Calculated properties

K2CoF2Br2 (C2/m), +1% biaxial strain in the (001) plane by HSE06 -> largest single-site spin moment (m_max) 2.632 μB, strain energy per atom 0.638 meV per atom, average of the two in-plane principal stresses (tension taken as positive) 0.442 GPa
CoPb2I6 (C2/m) by LDA -> largest single-site spin moment (m_max) 1.949 μB
Fr2MoAgI6 (Fm-3m) by EV93 -> largest single-site spin moment (m_max) 2.546 μB
MnSeF (No. 156), shear strain of +0.75% between the [11-20] and [1-100] directions by HSEsol -> largest single-site spin moment (m_max) 4.162 μB
rubidium chromium fluoride Rb2CrF5 (No. 123) by PBEsol+SOC -> largest single-site spin moment (m_max) 2.764 μB, maximum on-site orbital magnetic moment (absolute value) 0.031 μB
yttrium molybdenum oxide YMoO3 (No. 62), [001] axis strained by +2.4%, remaining dimensions unchanged by r2SCAN+D3(BJ)-ATM (remark: not the ground state) -> largest single-site spin moment (m_max) 1.928 μB
sodium aluminum vanadium oxide NaAlVO4 (No. 82) by r2SCAN -> largest single-site spin moment (m_max) 0.779 μB
PtNO2F6 (No. 65), under an applied pressure of 2 GPa by HSE06+D3(BJ) -> largest single-site spin moment (m_max) 0.494 μB
manganese gallium selenide MnGa2Se4 (No. 82), (001)-plane biaxial strain: -1.2% by mBJ -> largest single-site spin moment (m_max) 4.244 μB [experimental value: unstrained MnGa2Se4 (I-4): ordered moment = 4.8 μB (for Mn, neutron powder diffraction at 4.2 and 3 K)]
LiSrCuF6 (P312) by HSE06 -> largest single-site spin moment (m_max) 1.313 μB
nickel tin fluoride NiSnF6 (No. 148) by r2SCAN+rVV10 -> largest single-site spin moment (m_max) 1.770 μB
ZnCrF6 (R-3), -2.4% uniaxial strain along [0001] by HISS -> largest single-site spin moment (m_max) 1.728 μB, strain energy per atom 1.520 meV per atom, longitudinal stress in uniaxial tension (+) or compression (−) -1.535 GPa